Simulation summary

Q: What does GGA-PBE give for ReCuZnAl in P4mm (under 8 GPa pressure)?
A: The lattice constant a is 2.693 Å, the lattice constant c is 7.339 Å, the density is 10.68 g/cm³, the mean distance to the nearest neighbour is 2.602 Å and the mean distance from the Re site to its 12 nearest neighbours is 2.708 Å.

Q: What does r²SCAN give for A15 Mo<sub>3</sub>Ga?
A: The density is 9.818 g/cm³, the mean distance to the nearest neighbour is 2.546 Å, the lattice constant a is 4.946 Å and the mean distance from the Ga site to its 12 nearest neighbours is 2.765 Å.
When it is measured, a = 4.938 Å (2 K, diffraction).